First-principles data

Calculations on chloranil (C6Cl4O2) (+3% biaxial strain in the (001) plane) with r2SCAN+D3(BJ) yield a mean atomic volume of 17.1 Å³/atom. When unstrained C6Cl4O2 (P21/c) is measured, the volume is 16.71 Å³/atom (123 K, diffraction).

With PET-OMat-S (machine-learned potential), we obtain for orthorhombic MnAl6 (-0.8% uniaxial strain along [010]) a mean atomic volume of 15.2 Å³/atom.

With PBEsol, we obtain for Zr4TiAl3 in Fmmm, orthorhombic a mean atomic volume of 19.0 Å³/atom.

With PET-MAD-S 1.6 (machine-learned potential), we obtain for NaPbLaBr6 in P3, trigonal a mean atomic volume of 29.1 Å³/atom.